## SrCo2Si2O8 in C2
r²SCAN results
magnetic moment: 0.6 μB per atom

## ScAlO3 in R32, +1.5% (11-20) biaxial strain, out-of-plane dimension fixed
PBEsol results
mean distance to the closest neighbouring atom: 1.970 Å
minimum distance from O to its nearest neighbors: 1.920 Å
maximum first-shell O–neighbour separation r_max: 2.030 Å

## SiO2 in P6222, -2.4% biaxial strain parallel to (0001)
PBE results
remark: doubtful: the differences between the cells may be largely numerical noise or rounding
CBM effective mass: 0.53 m_0
lab value: SiO2 (amorphous): electron mass = 0.5 m_e (film, tunnelling effective mass, thermally grown thin oxide, Fowler-Nordheim tunnelling)

## Ru, P = 4 GPa
PBEsol results
DOS within ~0.2 eV of EF: 0.778 states/eV per atom
VRH shear modulus G: 229.0 GPa
isotropic Young's modulus in the Voigt–Reuss–Hill (VRH) scheme: 569.5 GPa
C11: 666.1 GPa
C12: 214.6 GPa
C13: 204.4 GPa
lab value: Ru (P63/mmc) at ambient pressure: Young's modulus = 414 GPa (static), C13 = 168 GPa; Ru (hcp, P63/mmc) at ambient pressure: shear modulus = 173 GPa, C12 = 187.8 GPa (single crystal, 298 K); Ru (hexagonal, P63/mmc) at ambient pressure: C11 = 563 GPa (single crystal, 298 K)

## Sc2InAlO6 in R3, +1% biaxial strain parallel to (0001)
LDA results
direction-averaged hole mass mh (harmonic mean): 1.719 m_0

## ThRu2 in Fd-3m
r²SCAN results
ΔEf: -0.3 eV atom⁻¹
lab value: formation enthalpy = -86.5 kJ/mol, or -0.299 eV per atom (give or take 0.017, by direct synthesis calorimetry)

## CrMo3O12 in Pm
rev-vdW-DF2 results
direction-averaged hole mass mh (harmonic mean): 1.798 m_0

## PtNi2CuAl2 in P4mm
PET-OMat-S (machine-learned potential) results
C44: 110.7 GPa
νH: 0.365

## Ge2Si in I4/mmm
LDA results
remark: doubtful
DOS within ~0.2 eV of EF: 0.442 states/eV per atom

## Sr2TiZrO6 in P4/mmm
PBE results
remark: doubtful
direction-averaged hole mass mh (harmonic mean): 1.319 m_0

## In2GaP2As in P3m1
PET-MAD-S 1.6 (machine-learned potential) results
cell volume per atom: 25 Å³ per atom

## MoSeTe in P63mc, -1.6% biaxial strain parallel to (0001)
PBEsol0 results
theoretical Eg: 1.7 eV

## Hf3SSe5 in P3m1, P = 4 GPa
PBE0 results
remark: doubtful: the step to a band edge, which was taken from another method's bands, may not hold here
theoretical direct band gap: 2.401 eV

## BaSrTi2O6 in P4/mmm
PBE results
theoretical direct band gap: 2.097 eV
lab value: BaSrTi2O6 (alloy, Pm-3m): smallest direct gap = 3.96 eV (film, optical transmittance)

## SnGeSb4Te8, freestanding sheet, εyy = +1.6%, other strain components zero, y in-plane and ⊥ shortest lattice vector
PBE+D3(BJ) results
remark: doubtful: the k-points may have missed a band edge, or a crossing of bands
valence band maximum below the vacuum level: 4.9 eV

## MgScSe2I in P2/m
GW (G0W0 from PBE) results
theoretical Eg: 2.4 eV

## Zr4AlGe in P-6m2, with the lattice vectors of Zr4AlPb
PBEsol results
DOS within ~0.2 eV of EF: 0.842 states/eV per atom

## Sr2PbZrO6 in Fm-3m, P = 2.5 GPa
r²SCAN results
remark: without LO-TO splitting
highest phonon wavenumber at q = 0 (without LO–TO splitting): 829 1/cm

## AlB2-type HfB2
PBE results
ab-plane ρ × λ: 21.03 10⁻¹⁶ Ω m²
(ρλ)_c: 22.56 10⁻¹⁶ Ω m²
νH: 0.137
speed of sound (longitudinal, polycrystalline): 7.200 km s⁻¹
polycrystalline transverse sound velocity: 4.671 km s⁻¹
Debye temperature from elastic constants: 709.4 K
lab value: Poisson's ratio = 0.118, Debye temperature = 499 K (calorimetric, low temperature, acoustic modes only convention, low-temperature heat capacity)

## cubic perovskite BaNbO3 in Pm-3m
PBE results
mass density: 6.562 g cm⁻³
mean distance to the closest neighbouring atom: 2.236 Å
length of lattice vector a: 4.129 Å
average nearest-neighbor distance at the 6-coordinate Nb site: 2.065 Å
lab value: a = 4.093 Å (perovskite, second of two samples, powder diffraction)

## PdNi3 in R-3m, ISPIN = 1
PBE results
remark: doubtful
DOS within ~0.4 eV of EF: 2.096 states/eV per atom

## VHfCN in P4/mmm, -2% biaxial strain parallel to (001)
MACE-MPA-0 (machine-learned potential) results
strain energy per atom: 16.97 meV per atom
average in-plane normal stress (+ tensile, − compressive): -13.29 GPa

## zinc-blende CuCl in F-43m, -1.5% biaxial strain in the (110) plane
PBE+D3(BJ) results
remark: without LO-TO splitting
highest phonon wavenumber at q = 0 (without LO–TO splitting): 184 1/cm
lab value: unstrained CuCl (F-43m): highest zone-centre phonon = 173 cm⁻¹ (single crystal, 80 K, Raman)

## löllingite-type RuAs2, +3% (001) biaxial strain, out-of-plane dimension fixed
PBE results
remark: doubtful
direction-averaged hole mass mh (harmonic mean): 1.042 m_0